## NbV [No. 65], +0.75% shear strain between [100] and [001]
DFT (PBEsol) results
lowest zone-center optical phonon frequency (negative if imaginary): 152.4 cm^-1

## ordered Cd₀.₇₅Hg₀.₂₅S₀.₇₅Se₀.₂₅ [No. 6]
DFT (PBEsol) results
remark: without LO-TO splitting
highest phonon wavenumber at q = 0 (without LO–TO splitting): 287 cm^-1

## wurtzite InN [P63mc], +0.75% biaxial strain in the (10-10) plane
GFN1-xTB (tight binding) results
remark: without LO-TO splitting
highest phonon wavenumber at q = 0 (without LO–TO splitting): 428 cm^-1
measured: InN (F-43m): highest zone-centre phonon = 457 cm⁻¹ (film, Raman scattering)

## SnBiSbTe₄, two-dimensional crystal, -1.5% biaxial strain in its plane
DFT (PBE) results
electron affinity (EA): 4.18 eV